{"formula": "trigonal S3SeSnZr", "sg": "P3m1, No. 156", "xc": "DFT (LDA)", "remark": "doubtful", "density of states within about 0.2 eV of the Fermi level [states/eV per atom]": 0.214}
{"formula": "tetragonal lead metastannate", "sg": "P4mm, No. 99", "xc": "HSE03", "theoretical band gap [eV]": 2.40, "lab value": "PbSnO3 (Fd-3m): band gap 2.8 eV (powder, UV-vis diffuse reflectance)"}